First-principles data

rhombohedral MgTcF<sub>6</sub> in R-3, rhombohedral, at 5 GPa
functional: PET-MAD-S 1.6 (machine-learned potential)
volume: 11.1 A^3/atom

rhombohedral Pd<sub>3</sub>Ni<sub>3</sub>Ag<sub>2</sub>AuSn<sub>6</sub> in R3, rhombohedral
functional: HSE06
volume: 18.0 A^3/atom

hexagonal YZn<sub>2</sub>Ga<sub>6</sub> in P6/mmm, hexagonal
functional: PBEsol
volume: 18.0 A^3/atom

monoclinic In<sub>3</sub>TiSn<sub>2</sub>O<sub>6</sub> in C2/m, monoclinic, ordered, space group C2/m, 67% unlike pairs
functional: r2SCAN
volume: 15.2 A^3/atom

hexagonal SrAuAs in P-6m2, hexagonal, at 0.5 GPa
functional: PET-MAD-S 1.6 (machine-learned potential)
volume: 24.6 A^3/atom

NbCu in P4/mmm
functional: r2SCAN-L
volume: 15.0 A^3/atom

orthorhombic NbIr<sub>2</sub>Co in Amm2, orthorhombic
functional: r2SCAN
volume: 14.0 A^3/atom

tetragonal MgC<sub>2</sub> in P4<sub>2</sub>/mnm, tetragonal, (110) plane strained biaxially by +0.75%
functional: HSE06
volume: 12.9 A^3/atom

CrMn2Co in Fm-3m, +1.6% biaxial strain in the (110) plane
functional: MEAM (force field)
volume: 12.0 A^3/atom

rock-salt SnS in Fm-3m
functional: MACE-MPA-0 (machine-learned potential)
volume: 25.1 A^3/atom
experiment: volume = 24.39 Å³/atom (diffraction)

Ba3NbFe2S9 in P-3m1, at 1 GPa
functional: r2SCAN
volume: 21.9 A^3/atom

orthorhombic ordered YAs<sub>0.25</sub>P<sub>0.5</sub>Sb<sub>0.25</sub> in Imma, orthorhombic, ordered, space group Imma, 46% unlike pairs
functional: PBEsol
volume: 24.0 A^3/atom

rhombohedral HgPbSeTe in R3m, rhombohedral
functional: PBEsol
volume: 36.0 A^3/atom

tetragonal LiTaF<sub>6</sub> in P4<sub>2</sub>/mcm, tetragonal
functional: r2SCAN0+SOC
volume: 11.8 A^3/atom

monoclinic Nb<sub>16</sub>AgAu in C2/m, monoclinic
functional: r2SCAN
volume: 18.0 A^3/atom

C12H30I4N2 in C2/m, at 1.5 GPa
functional: WC
volume: 10.1 A^3/atom
experiment: C12H30I4N2 (C2/m) at ambient pressure: volume = 11.72 Å³/atom (295 K, diffraction)

Zn3CuSe4 in P-43m
functional: SevenNet-0 (machine-learned potential)
volume: 23.1 A^3/atom

orthorhombic ordered Cu<sub>2</sub>Cd<sub>0.5</sub>Hg<sub>0.5</sub>SnTe<sub>4</sub> in Amm2, orthorhombic, at 8 GPa
functional: PET-OMAD-S (machine-learned potential)
volume: 26.3 A^3/atom

orthorhombic CuPt in Pmma, orthorhombic
functional: PBEsol
volume: 13.2 A^3/atom

orthorhombic Ag<sub>2</sub>GeSSe<sub>2</sub> in Cmc2<sub>1</sub>, orthorhombic, (001) plane strained biaxially by +1.2%
functional: HSE06
volume: 25.0 A^3/atom

tetragonal LiCd<sub>2</sub>GaSe<sub>4</sub> in I-4, tetragonal
functional: HSE06
volume: 26.0 A^3/atom

tetragonal SrLiTeF in P4/nmm, tetragonal
functional: HSE06
volume: 22.1 A^3/atom

tetragonal SiSe<sub>2</sub> in I-42d, tetragonal
functional: r2SCAN+D3(BJ)
volume: 25.4 A^3/atom
experiment: SiSe2 (Ibam): volume = 28.28 Å³/atom (diffraction)

monoclinic RbKOsO<sub>2</sub>F<sub>4</sub> in Cm, monoclinic, at 12 GPa
functional: PBEsol
volume: 12.6 A^3/atom